{"compound": "hcp copper", "space_group": "P63/mmc", "method": "PBE", "volume [Å³/atom]": 12.0, "observed": "Cu (Fm-3m): volume 11.81 Å³/atom (diffraction)"}